{"formula": "Rh3In2S2", "sg": "R-3m", "xc": "DFT-r2SCAN", "volume [Å³/atom]": 17.8}
{"formula": "InYO3", "sg": "Pnma", "case": "(010) plane strained biaxially by -1.6%", "xc": "DFT-HSE06", "theoretical band gap [eV]": 4.36, "experiment": "unstrained InYO3 (P63cm): band gap = 3.8 eV (powder, diffuse reflectance edge)"}
{"formula": "RbGeH3", "sg": "R3m", "case": "on the lattice of CsGeH3", "xc": "DFT-PBEsol", "remark": "without LO-TO splitting", "top optical phonon [cm-1]": 1615}
{"formula": "ordered In0.8Al0.2Sb", "sg": "I-4m2", "xc": "PET-OMat-S+D3(BJ) (machine-learned potential)", "remark": "without LO-TO splitting", "top optical phonon [cm-1]": 303}
{"formula": "Y2PdGa", "sg": "Amm2", "xc": "DFT-PBEsol", "theoretical band gap [eV]": 0.00}
{"formula": "TlPdPt", "sg": "C2/m", "xc": "PET-OMat-S (machine-learned potential)", "lowest optical phonon at the zone centre (negative if imaginary) [cm⁻¹]": 57.13}
{"formula": "CdI2-type VTe2", "case": "(0001) plane strained biaxially by -1.5%", "xc": "r2SCAN+D3(BJ)", "strain normal to the (0001) plane [%]": 2.569}
{"formula": "CdMgLi2Sb2", "sg": "P-4m2", "xc": "DFT-PBEsol", "mean electron mass [m_e]": 0.11}
{"formula": "Cd5SnS2Te4", "sg": "Cm", "case": "at the lattice parameters of SnGe5S2Te4", "xc": "DFT-PBEsol", "remark": "without LO-TO splitting", "top optical phonon [cm-1]": 194}
{"formula": "Mo2NbTaP4", "sg": "Pmm2", "xc": "PET-OMAD-S (machine-learned potential)", "energy of formation [eV/atom]": -0.90}
{"formula": "Be2C3", "sg": "Pnnm", "xc": "DFT-PBEsol", "remark": "without LO-TO splitting", "top optical phonon [cm-1]": 1862}
{"formula": "Ga3InP3Sb", "sg": "P3m1", "case": "(11-20) plane strained biaxially by +0.8%", "xc": "optPBE-vdW", "energy relative to the unstrained cell [meV/atom]": 1.058, "mean in-plane stress, positive in tension [GPa]": 0.943}